With BEEF-vdW, we obtain for SrLa$_{4}$Se$_{5}$ in No. 139 a near-Fermi-level density of states (DOS, window half-width ≈ 0.2 eV) of 0.636 states/eV per atom.

With GGA-PBEsol, we obtain for the ordered PtGe$_{0.5}$Si$_{0.5}$ (100) surface in No. 51 (4.9 Å thin film) (remark: doubtful: the k-mesh, or the interpolation on it, may be too coarse) a work function φ of 5.01 eV.

With r²SCAN, we obtain for a Br substitutional on Te (Br$_{\mathrm{Te}}$) in ordered Cs$_{1.5}$Rb$_{0.5}$Te in No. 115 (1 in every 8 substituted) (remark: doubtful: the moment doesn't fit the electron count, so bands are partly filled on this k-mesh) a total spin moment m$_{s}$ of the cell of 0.750 μB and a maximum local spin moment of 0.024 μB.

Calculations on WC-type MoC with r²SCAN yield a near-Fermi-level density of states (DOS, window half-width ≈ 0.4 eV) of 0.215 states/eV per atom.

With N12, we obtain for Sr$_{5}$PbTe$_{6}$ in No. 162 an E$_{form}$ of -1.28 eV per atom.

With r²SCAN, we obtain for a neutral Mo vacancy (V$_{\mathrm{Mo}}$) (next to 9 Mo and 5 Ta) in TaMo in No. 99 (24-atom supercell) an average outward displacement of the defect's nearest neighbors of -0.013 angstrom and a greatest distance moved by any host atom of 0.031 angstrom.

With r²SCAN+rVV10, we obtain for a neutral Li-on-Na antisite in NaLi2AcP2 in P-3m1 (54-atom cell) a calculated widest band gap in the vicinity of the Fermi level of 1.192 eV and a calculated energy of the lowest unoccupied state relative to the highest occupied state of 1.192 eV.

Calculations on Ga substituting for Cd (site 1 of 2) in Mg2Cd2ZnS5 in Cm (25% Ga) with r²SCAN yield an a-axis lattice constant of 13.28 angstrom, a lattice constant b of 4.013 angstrom, a cell length c of 9.877 angstrom, a doped-site bond distance d$_{avg}$, averaged over the 4 nearest neighbours of 2.461 angstrom and a volumetric strain based on volume per atom of -0.329 %.

With HSE, we obtain for the Ru$_{2}$RhAl$_{3}$ (110) surface in No. 123 (8.4 Å thin film) (remark: doubtful: it includes the strain energy of another functional's geometry) a specific surface energy of 2.46 J/m^2.

Calculations on the HfPdSi (001) surface in No. 62 (11.3 Å thin film) with r²SCAN yield a work function φ of 3.87 eV.

With GGA-PBEsol, we obtain for the Ca$_{2}$NiCuSn$_{4}$ (010) surface in No. 38 (6.5 Å thin film) a work function φ of 3.80 eV.

With r²SCAN, we obtain for α-AgGaO2 in R-3m an a-axis lattice constant of 2.991 angstrom and a cell length c of 18.63 angstrom. Experiment gives it a = 2.991, c = 18.555 Å (3-layer polytype, powder XRD).

With DFT-LDA, we obtain for a P substitutional on Si (P$_{\mathrm{Si}}$) (site 2 of 3) in ordered Ge$_{0.125}$Si$_{0.875}$ in No. 121 (1 in every 28 substituted) (remark: doubtful: it includes the strain energy of another functional's geometry) a substitution energy of 0.10 eV.

Calculations on a neutral Ir vacancy (site 1 of 2) in La8Ir5Ni in I-4 (28-atom cell, from the pure elements) with GGA-PBEsol yield an E$_{f}$ of 0.92 eV.

Calculations on a Mo substitutional on vanadium (Mo$_{\mathrm{V}}$) in VRu$_{2}$Si in No. 123 (1 in every 8 substituted) with optB88-vdW (remark: doubtful) yield a near-Fermi-level density of states (DOS, window half-width ≈ 0.4 eV) of 1.040 states/eV per atom and a spin polarisation in the vicinity of the Fermi level of 36.94 %.

With EAM (force field), we obtain for Ta$_{2}$PtAl$_{3}$ in No. 194 (remark: doubtful: it relaxed to a cell whose proportions differ from the given one's by over 8%) a G$_{Hill}$ of 27.72 GPa, a Young's modulus (Voigt–Reuss–Hill average) of 77.80 GPa, a c$_{11}$ of 174.0 GPa, a c$_{12}$ of 113.4 GPa, a c$_{13}$ of 110.5 GPa and a c$_{33}$ of 190.5 GPa.

With GGA-PBEsol, we obtain for ordered In$_{0.5}$Ga$_{0.5}$S in No. 15 a B$_{0}$ of 23 GPa.

With HSE, we obtain for the Rb$_{2}$SiH$_{5}$F (100) surface in No. 107 (8.6 Å thin film) an ionization potential (IP) of 4.97 eV.

With HSE, we obtain for AlBNP in No. 156 a calculated energy band gap of 2.06 eV.

With PET-OMAD-S (machine-learned potential), we obtain for the SrZn$_{2}$ (10$\bar{1}$1) surface in No. 191 (14.2 Å thin film) a specific surface energy of 0.47 J/m^2.

Calculations on AuSn$_{3}$Te$_{4}$ in No. 160 with HSEsol yield a near-Fermi-level density of states (DOS, window half-width ≈ 0.4 eV) of 0.332 states/eV per atom.

With HISS, we obtain for the Zr$_{2}$ZnN (001) surface in No. 63 (6.6 Å thin film) (remark: doubtful: it includes the strain energy of another functional's geometry) a specific surface energy of 1.76 J/m^2.

Calculations on Ag$_{2}$TeI$_{4}$ in No. 87 with r²SCAN yield an E$_{form}$ of -0.34 eV per atom.

Calculations on Br substituting for Te in tetradymite-type Bi2Te2Se in R-3m (1 in 14) with rVV10 yield a substitution energy of -0.52 eV.

With HLE17, we obtain for the In$_{4}$AlP$_{4}$Sb (11$\bar{2}$0) surface in No. 8 (6.3 Å thin film) a CBM depth below vacuum of 5.05 eV.

With rev-vdW-DF2, we obtain for a neutral S-on-Se antisite (site 4 of 7) in Sn2Ge2SSe7 in P3m1 (36-atom cell, from the pure elements) an E$_{f}$ of -0.30 eV.

With DFT-LDA, we obtain for a Bi substitutional on Mn (Bi$_{\mathrm{Mn}}$) in Cd$_{2}$MnHgTe$_{4}$ in No. 25 (1 in every 4 substituted) (remark: doubtful: it includes the strain energy of another functional's geometry) a substitution energy of 1.04 eV.

Calculations on an Al substitutional on Pt (Al$_{\mathrm{Pt}}$) in SnPtS$_{3}$Se in No. 12 (1 in every 8 substituted) with r²SCAN yield a substitution energy of -0.73 eV.

With r²SCAN+D4+SOC, we obtain for the Rb$_{2}$LiAlH$_{6}$ (110) surface in No. 225 (8.4 Å thin film) a CBM depth below vacuum of 1.90 eV.

With DFT-LDA, we obtain for a sheet of TaW2S3Se3 in Cm (1 layer) (remark: doubtful) a work function φ of 5.42 eV.

Calculations on K$_{2}$NaUCl$_{6}$ in No. 225 with GGA-PBEsol yield a density of 2.959 g/cc, a mean nearest-neighbour (NN) spacing of 2.903 angstrom, an a-axis lattice constant of 10.74 angstrom and a mean bond length at the K site for 12-fold coordination of 3.797 angstrom.

Calculations on a neutral I vacancy (V$_{\mathrm{I}}$) in LiNi$_{2}$IO$_{6}$ in No. 146 (40-atom supercell) with LDA+U (remark: doubtful: the run may have ended in a false, metastable or unconverged electronic or spin state) yield a total spin moment m$_{s}$ of the cell of 2.999 μB.